DFT results

Task: estimate the DFT-PBEsol result for SnPtSe4 in Imma.
Answer: cell volume per atom 25.0 Å³/atom

Q: What does DFT-r2SCAN give for CaInF6 in Fm-3m (+1.5% biaxial strain parallel to (001))?
A: The cell volume per atom is 20.7 Å³/atom.

Q: What does DFT-PBEsol give for TaWIr6 in P-6m2 (-1% biaxial strain parallel to (0001))?
A: The cell volume per atom is 14.3 Å³/atom.

Q: What does DFT-PBEsol give for copper(I) dicyanamide (CuC2N3) in Pnma (-1% biaxial strain parallel to (001))?
A: The cell volume per atom is 13.8 Å³/atom.

Task: estimate the WC result for Mg2RuH6 in Fm-3m.
Answer: cell volume per atom 7.9 Å³/atom

Task: estimate the DFT-PBEsol result for MgNa2SnS4 in I-4.
Answer: cell volume per atom 25.1 Å³/atom

Task: estimate the DFT-PBEsol result for CsAlSe2O8 in P-3m1 (under 8 GPa).
Answer: cell volume per atom 14.4 Å³/atom

Task: estimate the vdW-DF-cx result for MnN2Se2 in P-3m1.
Answer: cell volume per atom 21.0 Å³/atom

Q: What does SevenNet-l3i5 (machine-learned potential) give for MnPdP in P-62m (remark: not the ground state)?
A: The cell volume per atom is 14.4 Å³/atom.

Task: estimate the r2SCAN+D3(BJ) result for P in P42/mnm (remark: doubtful).
Answer: cell volume per atom 18.3 Å³/atom
In the lab, P (Cmce) shows a volume of 19.03 Å³/atom (293 K, diffraction).

Q: What does MACE-MPA-0 (machine-learned potential) give for TaNb2Co8Al in R3m (uniaxially strained by +1% along [0001])?
A: The cell volume per atom is 12.5 Å³/atom.

Task: estimate the DFT-r2SCAN result for BaPbNCl in Pmm2 (at 4.5 GPa).
Answer: cell volume per atom 24.7 Å³/atom

Task: estimate the rev-vdW-DF2 result for laitakarite (Bi4Se3) in R-3m.
Answer: cell volume per atom 30.7 Å³/atom
Experiment gives it a volume of 30.08 Å³/atom (diffraction).

Q: What does vdW-DF-cx give for Ag2Zn3Tl3 in R32?
A: The cell volume per atom is 20.2 Å³/atom.

Task: estimate the DFT (LDA) result for CaH2S2 in P-3m1.
Answer: cell volume per atom 17.3 Å³/atom

Q: What does DFT-r2SCAN give for RuCoPbO6 in P312?
A: The cell volume per atom is 12.0 Å³/atom.

Q: What does PET-OMat-S (machine-learned potential) give for RuPtPdNi5 in P4/mmm?
A: The cell volume per atom is 12.4 Å³/atom.

Task: estimate the HISS result for Y2C in R-3m.
Answer: cell volume per atom 23.1 Å³/atom
As measured, it has a volume of 22.71 Å³/atom (diffraction).

Q: What does DFT-PBEsol give for CaAg2 in Imma?
A: The cell volume per atom is 22.3 Å³/atom.
Experimentally, CaAg2 (Imma) has a volume of 23.05 Å³/atom (diffraction).

Task: estimate the DFT-r2SCAN result for ordered Mg0.5Zn0.5VO3 in Amm2 (magnetic configuration: parallel).
Answer: cell volume per atom 13.9 Å³/atom

Task: estimate the SOGGA11 result for BaSn2 in P6/mmm.
Answer: cell volume per atom 38.6 Å³/atom
In the lab, BaSn2 (P-3m1) shows a volume of 34.65 Å³/atom (293 K, diffraction).

Task: estimate the DFT-PBEsol result for ZrFeRhGa in F-43m.
Answer: cell volume per atom 14.4 Å³/atom

Q: What does HSE06+D3(BJ) give for TaF3Br in C2/m?
A: The cell volume per atom is 19.2 Å³/atom.

Q: What does DFT-PBEsol give for PtNi2Si6 in I4/mmm?
A: The cell volume per atom is 14.0 Å³/atom.